{"formula": "Al3CuRu2", "sg": "No. 65", "case": "at 7.5 GPa", "xc": "SOGGA", "atomic volume [Å³/atom]": 12.5}
{"formula": "SiCN2", "sg": "No. 31", "case": "+2% biaxial strain in the (001) plane", "xc": "MACE-MPA-0 (machine-learned potential)", "atomic volume [Å³/atom]": 9.7}
{"formula": "Ag2CdPt", "sg": "No. 187", "xc": "SevenNet-0 (machine-learned potential)", "atomic volume [Å³/atom]": 17.9}
{"formula": "SnSe2", "sg": "No. 166", "xc": "LDA", "atomic volume [Å³/atom]": 25.0, "experimental value": "SnSe2 (P-3m1): volume 25.64 Å³/atom (diffraction)"}